Compound; Space group; Case; Method; Result; experimental value
Fe3Ge; Pm-3m; -; DFT (LDA); "density of states N(E) averaged over approximately EF ± 0.2 eV 1.070 states/eV per atom; ⟨vF⟩ 1.950 10⁵ m/s; degree of spin polarisation around EF -45.52 %; max. atomic spin moment ms 1.934 μB"; ordered moment = 2.2 μB (for Fe, magnetization and Mossbauer spectroscopy)
NbS6WZr; -; sheet; DFT (r2SCAN); density of states N(E) averaged over approximately EF ± 0.2 eV 0.433 states/eV per atom; -